Task: estimate the r²SCAN result for a (211)-oriented cubic YOF surface (#216) (a half layer of YOF termination above YOF, from the bulk band edges).
Answer: ionization potential 6.7 eV

Task: estimate the r²SCAN result for the (100) surface of Sr2RuO5 (Pnma) (ending in 2 O over Sr (out of SrRu), O, Ru (out of SrRu) and SrO, from the bulk band edges).
Answer: ionization potential 4.6 eV

Q: What does r2SCAN+U give for the (10-1) surface of Mn2VSbO6 (P21/c) (ending in half a plane of O over half a plane of O and O, from the bulk band edges)?
A: The ionization potential is 6.1 eV.

Task: estimate the HSE result for a (110)-oriented vacancy-ordered double perovskite PdRb₂Br₆ surface (2 Br termination above Rb₂PdBr₂, from the bulk band edges).
Answer: ionization potential 7.3 eV

Q: What does r2SCAN+rVV10 give for a (001)-oriented orthorhombic AgRb₂Cl₃ surface (#62) (Ag termination above Cl, from the bulk band edges)?
A: The ionization potential is 6.4 eV.

Task: estimate the r²SCAN result for the (001) surface of orthorhombic Y2TiO5 (Pnma) (ending in O over Y, from the bulk band edges).
Answer: ionization potential 6.1 eV

Q: What does r2SCAN+U give for a (001)-oriented tetragonal Al₂FeO₄ surface (#141) (a half layer of Fe termination above 2 O, from the bulk band edges)?
A: The ionization potential is 4.3 eV.

Task: estimate the r²SCAN result for a (101̄1)-oriented rhombohedral Al₆Ge₅ surface (#167) (Al termination above Al and Ge, from the bulk band edges).
Answer: ionization potential 4.6 eV

Task: estimate the HSE result for the (100) surface of SrNiC2 (Amm2) (ending in half a plane of Sr over NiC2, from the bulk band edges).
Answer: ionization potential 2.0 eV

Task: estimate the HSE result for a (101̄0)-oriented hexagonal MnK₆S₄ surface (#186) (K termination above 2 K, from the bulk band edges).
Answer: ionization potential 3.0 eV

Task: estimate the HSE result for a (101)-oriented tetragonal GaBiSr₂O₆ surface (#87) (a half layer of Ga termination above O, from the bulk band edges).
Answer: ionization potential 6.2 eV

Task: estimate the r2SCAN+rVV10 result for a (0001)-oriented trigonal Mg₂BaP₂ surface (#164) (Mg termination above P, from the bulk band edges).
Answer: ionization potential 4.1 eV

Task: estimate the r²SCAN result for the (01-12) surface of HoOF (R-3m) (ending in OF over Ho, from the bulk band edges) (remark: 4f levels left out).
Answer: ionization potential 6.9 eV

Task: estimate the HSE result for the (100) surface of Sn2S3 (P21/m) (ending in S over Sn (out of SnS) and SnS, from the bulk band edges).
Answer: ionization potential 5.5 eV
When Sn2S3 (Pnma) is measured, the ionisation energy is 4.66 eV (single crystal, XPS valence band edge and secondary electron cutoff).

Q: What does r²SCAN give for a (021)-oriented monoclinic ZnAgPO₄ surface (#14) (ZnO termination above AgO₂, from the bulk band edges)?
A: The ionization potential is 6.4 eV.

Task: estimate the HSE result for the (120) surface of ZnAlON (Pca21) (ending in ZnAlON over ZnAlON, from the bulk band edges).
Answer: ionization potential 6.7 eV